Calculated properties

Q: What does r²SCAN+D3(BJ) give for the Sr-Au-Sn compound SrAuSn2 [Cmcm, orthorhombic] (remark: doubtful: it includes the strain energy of another functional's geometry)?
A: The E_f is -0.62 eV/atom.

Q: What does r²SCAN+D3(BJ) give for AuS2TaO7 [Cmcm, orthorhombic]?
A: The computed energy band gap is 1.68 eV.

Q: What does r2SCAN meta-GGA give for a sheet of TiS2 (+3% biaxial strain in its plane)?
A: The average nearest-neighbor distance is 2.449 Å, the thickness d from the bottommost to the topmost atom is 2.723 Å, the distance from sulfur to the closest atom in its first coordination shell is 2.449 Å and the longest S–neighbour distance in the first coordination sphere is 2.449 Å.

Task: estimate the PET-OMat-S+D3(BJ) (machine-learned potential) result for Ba4PbSeI2 [P2/m, monoclinic] (remark: without LO-TO splitting).
Answer: highest-frequency Γ mode without LO–TO splitting 113 cm^-1

Task: estimate the DFT (PBEsol) result for CdTiP2O8 [C2/m, monoclinic].
Answer: reciprocal of the direction-averaged inverse hole effective mass 2.096 m₀

Task: estimate the HSE06 hybrid DFT result for Cs2SI2Br4 [I4/mmm, tetragonal].
Answer: E_f -0.84 eV/atom

Q: What does r²SCAN+D3(BJ) give for Ag2SnCl6 (silver tin chloride) [R-3, rhombohedral] (-3% biaxial strain in the (0001) plane)?
A: The lattice constant a is 6.445 Å, the unit cell dimension c is 17.28 Å, the ρ is 4.386 g/cm³, the average nearest-neighbor distance is 2.474 Å, the distance from chlorine to the closest atom in its first coordination shell is 2.446 Å and the out-of-plane strain ε⊥ for the (0001) orientation is 1.950 %.

Q: What does TPSS give for MoP2 (molybdenum phosphide) [Pa-3, cubic] (remark: doubtful: it includes the strain energy of another functional's geometry)?
A: The relative energy E_rel (reference: C2/m structure) is 692.0 meV atom⁻¹.

Task: estimate the r²SCAN+D3(BJ)-ATM result for CS2 [Pnma, orthorhombic].
Answer: atomic volume 26.3 Å³ per atom

Q: What does TASK give for ordered SnS0.5Se1.5 [P3m1, trigonal] (on the lattice of Mo2SSe3)?
A: The near-Fermi-level density of states (DOS, window half-width ≈ 0.2 eV) is 0.471 states/eV per atom.

Task: estimate the MS2 result for Pt [R-3m] (+2% biaxial strain in the (0001) plane).
Answer: near-Fermi-level density of states (DOS, window half-width ≈ 0.2 eV) 1.947 states/eV per atom and mean carrier speed at the Fermi energy 3.157 10⁵ m/s

Q: What does r2SCAN meta-GGA give for ordered LaPd2Ga0.5Al1.5 [P-4m2, tetragonal] (-3.6% uniaxial strain along [001], other dimensions held)?
A: The near-Fermi-level density of states (DOS, window half-width ≈ 0.2 eV) is 0.550 states/eV per atom and the axial stress under uniaxial loading (tensile positive) is -5.466 GPa.

Q: What does r2SCAN meta-GGA give for TaNb2MoCo8 [P3m1] (at 10 GPa)?
A: The near-Fermi-level density of states (DOS, window half-width ≈ 0.4 eV) is 1.139 states/eV per atom and the spin polarisation near the Fermi level is -22.55 %.

Q: What does MACE-MPA-0 (machine-learned potential) give for the Ni-Pb compound Ni3Pb4 [R-3m, rhombohedral]?
A: The lowest optical-branch frequency at the BZ center (negative for an imaginary mode) is 56.30 cm^-1.

Q: What does rev-vdW-DF2 give for the Ag-Cu compound Ag9Cu [Pmmm, orthorhombic] (remark: doubtful: it includes the strain energy of another functional's geometry)?
A: The E_f is 0.03 eV/atom.

Task: estimate the DFT (PBEsol) result for Nb4Mn [I4/m].
Answer: lowest optical-branch frequency at the BZ center (negative for an imaginary mode) 156.2 cm^-1

Q: What does DFT (PBEsol) give for the Zn-Sn-Bi compound ZnSnBi2 [Pmmn, orthorhombic] (-2% uniaxial strain along [001])?
A: The near-Fermi-level density of states (DOS, window half-width ≈ 0.2 eV) is 0.474 states/eV per atom, the E_strained − E_unstrained is 0.841 meV atom⁻¹ and the axial stress under uniaxial loading (tensile positive) is -0.489 GPa.

Q: What does optB88-vdW give for CB4Cl6O [R3m] (at 0.5 GPa) (remark: doubtful)?
A: The reciprocal of the direction-averaged inverse hole effective mass is 6.403 m₀.

In the lab, unstrained HBr (Cmc21) shows a volume of 23.36 Å³/atom (diffraction).
Q: What does MACE-MPA-0+D3(BJ) (machine-learned potential) give for HBr phase III [Cmc21] (-1.2% biaxial strain in the (001) plane) (remark: doubtful: it relaxed to a cell whose proportions differ from the given one's by over 8%)?
A: The atomic volume is 23.5 Å³ per atom.

Q: What does BEEF-vdW give for La4AgPdSn8 [Cm]?
A: The computed energy band gap is 0.00 eV.

Task: estimate the DFT (PBEsol) result for NaAg3C4N4S4 [P1].
Answer: conduction-band effective mass 1.28 m₀

Q: What does SG4 give for In3Ga4Sb4As3 [R3m]?
A: The atomic volume is 28.4 Å³ per atom.

Task: estimate the r2SCAN meta-GGA result for Sn3Pb5O8 (tin lead oxide) [Cm, monoclinic].
Answer: E_f -1.32 eV/atom

Measurements on FeBr2 (P-3m1) find a saturation moment per atom of 1.416 μB (in a saturating field, 4.2 K, magnetization above the metamagnetic transition at 3.15 T).
Task: estimate the rVV10 result for FeBr2 (iron bromide) [C2/m, monoclinic] (remark: not the ground state).
Answer: magnetic moment 0.00 Bohr magnetons per atom